DFT results

With vdW-DF-cx, we obtain for the (110) surface of GeSiO4 (C2221) (10.2 Å film) a calculated smallest direct gap of 4.016 eV.
With GGA-PBE, we obtain for a (010)-oriented ottemannite Sn₂S₃ surface (3.8 Å film) a calculated smallest direct gap of 2.212 eV.
With PBE+D3(BJ), we obtain for a two-dimensional structure of MoWS₄ (Cm) (1 layer) a calculated smallest direct gap of 1.794 eV. In experiments on bulk MoWS4 (alloy, P63/mmc), the smallest direct gap is 1.92 eV (80 K, reflectance).
Calculations on a sheet of rhombohedral Bi2Te3 (R-3m) (2 layers) with r2SCAN+D3(BJ) yield a calculated smallest direct gap of 0.876 eV. As measured, bulk Bi2Te3 (R-3m) has a smallest direct gap of 0.18 eV.
With optB86b-vdW, we obtain for a two-dimensional structure of TiHf₂S₆ (C2/m) (1 layer) a calculated smallest direct gap of 0.549 eV.
Calculations on a (001) film of RbF (about 11 Å thick, with Ag for the outermost Rb) with PBEsol+D3(BJ) yield a calculated smallest direct gap of 2.618 eV.
With HSE06@PBE, we obtain for the (010) surface of HfSiO4 (Cmmm) (13.0 Å film) a calculated smallest direct gap of 3.479 eV.
Calculations on a two-dimensional structure of Zn₂PBr (R3m) (2 layers) with revPBE+D3(BJ) yield a calculated smallest direct gap of 0.188 eV.
With DFT-LDA, we obtain for a (100)-oriented HfO₂ surface (Pca2₁) (10.5 Å film) (remark: doubtful: the cells may differ in a second way, such as a distortion that only some of them made, so their differences needn't come from the stated change) a calculated smallest direct gap of 3.890 eV. Experimentally, bulk HfO2 (monoclinic, P21/c) has a smallest direct gap of 5.61 eV (powder, 300 K, diffuse reflectance).
Calculations on ZrHf₂S₆ (R3̄) with HSE06@PBE yield a calculated smallest direct gap of 2.449 eV.
Calculations on a (001)-oriented KF surface (Fm3̄m) (10.8 Å film) with GGA-PBE yield a calculated smallest direct gap of 5.139 eV. Experimentally, bulk KF (NaCl structure, Fm-3m) has a band gap of 10.72 eV.
Calculations on a (010)-oriented SnGeN₂ surface (Ima2) (7.7 Å film) with HSE06@PBE yield a calculated smallest direct gap of 2.513 eV.
Calculations on a (11-20) film of InGaN2 (about 8 Å thick (on the ordered crystal's own axes)) with HSE06@PBE yield a calculated smallest direct gap of 1.678 eV.
With PBE+D3, we obtain for a two-dimensional structure of chloromagnesite (MgCl₂) (3 layers) a calculated smallest direct gap of 5.730 eV. Measurements on bulk MgCl2 (R-3m) find a band gap of 9.2 eV.
With HSE06@PBE, we obtain for a two-dimensional structure of Bi₂OS₂ (P4/nmm) (2 layers) a calculated smallest direct gap of 0.914 eV. Experimentally, Bi2OS2 (P4/nmm) has an optical gap of 0.99 eV (from a Tauc plot that assumes a direct transition, at an unstated temperature, by diffuse reflectance, on a powder).
With GGA-PBEsol, we obtain for a (101̄0)-oriented CsICl₂ surface (R3̄m) (5.4 Å film) a calculated smallest direct gap of 2.054 eV.
With PBEsol+U, we obtain for TiSiO₄ (Cmmm) a calculated smallest direct gap of 1.442 eV.
With HSE, we obtain for the (010) surface of marcasite-type FeSe2 (Pnnm) (14.5 Å film) (remark: doubtful) a calculated smallest direct gap of 1.002 eV.
Calculations on a (100)-oriented AlSc₃N₄ surface (I4/mmm) (8.8 Å film) with r²SCAN yield a calculated smallest direct gap of 0.879 eV.
With PBE+D3(BJ), we obtain for a two-dimensional structure of SnGeSb₄Se₈ (Cm) (1 layer) (remark: doubtful: the gap is so narrow that the bands may be crossed or inverted) a calculated smallest direct gap of 0.318 eV.
Calculations on a (112̄0)-oriented SnNi₂Sc₂Te surface (R3m) (8.6 Å film) with DFT-LDA (remark: doubtful: the gap is so narrow that the bands may be crossed or inverted) yield a calculated smallest direct gap of 0.040 eV.
Calculations on the (110) surface of zinc-blende GaN (F-43m) (8.0 Å film) with vdW-DF-cx yield a calculated smallest direct gap of 1.489 eV. In experiments on bulk GaN (zincblende, F-43m), the band gap is 3.3 eV (0 K).
Calculations on the (11-20) surface of B2NP (P3m1) (8.6 Å film) with HSE yield a calculated smallest direct gap of 1.677 eV.
Calculations on a (112̄0)-oriented Mg₂SSe surface (P3m1) (4.1 Å film) with GGA-PBE yield a calculated smallest direct gap of 2.889 eV.